Simulation summary

MgCd2PAs in P3m1, neutral Cd interstitial, 30-atom cell, from the pure elements by LDA (remark: doubtful: it includes the strain energy of another functional's geometry) -> formation energy 1.5 eV
In3GaSe4 in Pm, sheet, 1 layer by r2SCAN+D3(BJ) (remark: doubtful) -> ionization energy 6.3 eV
InAlO3 in Cc, (010) facet, 9.1 Å thin film by HSE06 -> computed smallest direct gap 3.683 eV
K4Br3Cl in Im-3m, neutral vacant Br site (Va_{Br}), supercell of 32 atoms by PBEsol -> mean outward shift of the defect site's first shell of neighbours 0.011 Å, largest shift of a host atom 0.035 Å
Pt3PdGe2Si2 in Pm by WC -> density of states within about 0.4 eV of the Fermi level 0.268 states/eV per atom
CdTe, (110) film, ~12 Å thick by PBEsol+D3(BJ) -> ionization energy 5.3 eV
SrCaF4 in R-3m, (11-20) facet, 7.9 Å thin film by HSE06@PBE -> computed band gap 7.6 eV
Ti2CN in R-3m, (11-20) facet, 4.5 Å thin film by LDA -> surface energy 3.9 J/m2
NbMoCo4 in F-43m by r²SCAN (remark: doubtful: it includes the strain energy of another functional's geometry) -> energy of mixing from NbCo2 and MoCo2 in the Fd-3m structure -61.90 meV/atom
In4GaAs5 in R3m, (11-20) facet, 6.4 Å thin film by WC -> electron affinity 4.5 eV
C40 VSi2 in P6222, (0001) surface, 4.2 Å film by PBEsol -> work function 4.4 eV; vs experiment: VSi2 (P6222): work function 3.2 eV (298 K)
CGeSi6 in P3m1, In substituting for Ge, 1 in 4 by PBEsol -> density of states within about 0.4 eV of the Fermi level 0.148 states/eV per atom
AlGaPAs in Pmc21 by MACE-MPA-0 (machine-learned potential) -> energy of mixing from Al2PAs and Ga2PAs in the Pmc21 structure -2.183 meV/atom
TiSnSe4 in C2/m by LDA -> density of states within about 0.2 eV of the Fermi level 0.346 states/eV per atom
HgZn3S2Se2 in Cm, Al dopant on a Zn site (Al_{Zn}) (next to 2 S and 2 Se), 16.7% Al doping by PBE -> lattice constant a 13.40 Å, lattice constant b 4.050 Å, lattice constant c 7.145 Å, mean distance from the doped site to its 4 nearest neighbours 2.364 Å, change in volume per atom 2.246 %
TaNbC2 in P4/mmm, Cr substituting for Nb, 1 in 8 by PET-OMat-S (machine-learned potential) -> substitution energy 1.6 eV
Mo4S3Se5 in P3m1, N dopant on a S site (N_{S}) (site 1 of 3), 1 of 9 replaced by PBE+D3(BJ) -> lattice constant a 3.222 Å, lattice constant c 24.89 Å, mean distance from the doped site to its 3 nearest neighbours 2.003 Å, change in volume per atom -0.870 %
InGaSb2 in P3m1, (11-20) surface, 8.9 Å film by PBE+D3 -> ionization energy 4.7 eV
Ru, (0001) film, about 9 Å thick by PBE -> density of states within about 0.2 eV of the Fermi level 1.278 states/eV per atom
CoTi in Pm-3m by RPBE (remark: doubtful: it includes the strain energy of another functional's geometry) -> formation energy -0.3 eV/atom; vs experiment: formation enthalpy -82.6 kJ/mol (298 K, direct synthesis calorimetry)
Sb2SeTe2 in R3m by MACE-MPA-0+D3(BJ) (machine-learned potential) -> volume 30 Å³/atom; vs experiment: Sb2SeTe2 (R-3m): volume 30.32 Å³/atom (302 K, diffraction)
InAlCTe in R3m, neutral In interstitial, 28-atom cell, from the pure elements by PET-OMat-S (machine-learned potential) -> formation energy 2.3 eV
beta-Si3N4 by rev-vdW-DF2 -> computed band gap 4.3 eV; vs experiment: Si3N4 (amorphous): band gap 4.8 eV (photoelectron spectroscopy)
SnSiO4 in C222_1, (110) facet, 10.2 Å thin film by r²SCAN -> ionization energy 8.7 eV
Sb2Se3 in Pnma, sheet, layer count 2 by HSE03 -> electron affinity 4.2 eV; vs experiment: Sb2Se3 (Pnma): electron affinity 4.15 eV
Cd3ZnTe2Se2 in Amm2 by Stillinger-Weber (force field) -> transverse speed of sound in a polycrystal 2.091 km/s, elastic Debye temperature 225.2 K
SnPbSi3Ge5 in P1 by r²SCAN (remark: doubtful) -> mean electron effective mass 0.12 m_e
HfZrO4 in P2_1, (001) facet, 5.3 Å thin film by PBE -> mean distance to the nearest neighbour 1.988 Å, distance between the film's outermost nuclei 4.332 Å, shortest distance between two atoms 1.944 Å
GeSi3C in Cm by SevenNet-l3i5 (machine-learned potential) (remark: doubtful: it relaxed to a cell whose proportions differ from the given one's by over 8%) -> formation energy 0.2 eV/atom
h-MgO in P6_3/mmc, (10-10) facet, 18.1 Å thin film by HSE06@PBE -> computed band gap 4.7 eV; vs experiment: bulk MgO (Fm-3m): band gap 7.83 eV
Li4TaNb3O12 in R3 by PBE -> density 5.196 g/cm³, mean distance to the nearest neighbour 1.932 Å, lattice constant a 5.187 Å, lattice constant c 27.96 Å, mean distance from Ta to its 6 nearest neighbours 2.017 Å, mean distance from Nb to its 6 nearest neighbours 2.015 Å
rock salt PbSe in Fm-3m, (001) facet, 6.2 Å thin film by SCAN (remark: doubtful: it includes the strain energy of another functional's geometry) -> surface energy 0.2 J/m2